{"compound": "Hf2TiNb2C2N3", "space_group": "Imm2", "method": "PET-OMat-S (machine-learned potential)", "V/N [Å³ per atom]": 11.3}
{"compound": "SnPbO2", "space_group": "P4/nmm", "system": "nanosheet, 1L nanosheet", "method": "HSE06@PBE", "remark": "doubtful", "electron affinity (EA) [eV]": 1.57}
{"compound": "Mg5Ge(10-10) surface", "space_group": "R32", "system": "9.4 Å thick film", "method": "GGA-PBEsol", "vacuum work function [eV]": 3.58}
{"compound": "CaMnFeAs2", "space_group": "I-4m2", "method": "SevenNet-l3i5 (machine-learned potential)", "remark": "doubtful: it relaxed to a cell whose proportions differ from the given one's by over 8%; without LO-TO splitting", "highest phonon wavenumber at q = 0 (without LO–TO splitting) [1/cm]": 245}
{"compound": "ullmannite-type PdSbS", "space_group": "P213", "system": "(001) surface, 6.3 Å film", "method": "r²SCAN+rVV10", "remark": "doubtful: it includes the strain energy of another functional's geometry", "specific surface energy [J/m²]": 0.73}
{"compound": "zinc-blende InSb", "space_group": "F-43m", "system": "(110) surface, 4.7 Å film", "method": "GGA-PBEsol", "remark": "doubtful: it includes the strain energy of another functional's geometry", "specific surface energy [J/m²]": 0.41}
{"compound": "K4PCl", "space_group": "R-3m", "system": "C atom occupying a P lattice site, 1 of 4 replaced", "method": "PET-OMAD-S (machine-learned potential)", "substitutional energy [eV]": 5.44}
{"compound": "HfZrTiN3", "space_group": "Imm2", "method": "SevenNet-l3i5 (machine-learned potential)", "heat of formation [eV per atom]": -1.73}
{"compound": "MgCdZn2O4", "space_group": "Cm", "method": "PBE+D3(BJ)", "directionally averaged hole effective mass (harmonic mean) [m0]": 0.563}
{"compound": "In2GeSiO7", "space_group": "Cm", "system": "neutral In vacancy, 33-atom cell", "method": "GGA-PBE", "total magnetization of the cell [Bohr magnetons]": 2.999, "maximum atom-resolved spin moment [Bohr magnetons]": 0.347}
{"compound": "MgCdZnTe3", "space_group": "P3m1", "system": "In substituting for Zn, 1 in 4", "method": "r²SCAN", "unit-cell parameter a [Å]": 4.572, "c-axis length [Å]": 11.11, "mean dopant-site bond length (CN = 4) [Å]": 2.959, "lattice volume change on a per-atom basis [%]": 3.203}
{"compound": "LuTiN2", "space_group": "P4/mmm", "system": "Ge atom occupying a N lattice site (next to 2 Lu and 4 Ti), 1 of 16 replaced", "method": "GGA-PBE", "DOS within ~0.4 eV of EF [states/eV per atom]": 0.296}
{"compound": "Ge2Sb2Te5", "space_group": "Cm", "system": "(010) surface, 9.2 Å film", "lab value": "Ge2Sb2Te5 (metastable rock salt, Fm-3m): work function = 5.1 eV (film, (111) face, laser photoemission)", "method": "GGA-PBE", "vacuum work function [eV]": 4.68}
{"compound": "ordered W0.5Mo0.5Se2", "space_group": "Cc", "system": "nanosheet, 1L nanosheet", "method": "PBE+D3(BJ)", "ionization potential [eV]": 5.17}
{"compound": "2H-CuInO2", "space_group": "P63/mmc", "system": "(11-20) surface, 5.0 Å film", "method": "r²SCAN+D3(BJ)", "calculated minimum vertical band gap [eV]": 0.491}
{"compound": "Ba4FeNiO8", "space_group": "Pc", "system": "neutral O monovacancy (site 8 of 8), 28 atoms/cell", "method": "r²SCAN+rVV10", "DOS within ~0.4 eV of EF [states/eV per atom]": 0.185, "spin polarization around the Fermi energy [%]": -17.97, "total magnetization of the cell [Bohr magnetons]": 13.85, "maximum atom-resolved spin moment [Bohr magnetons]": 2.833}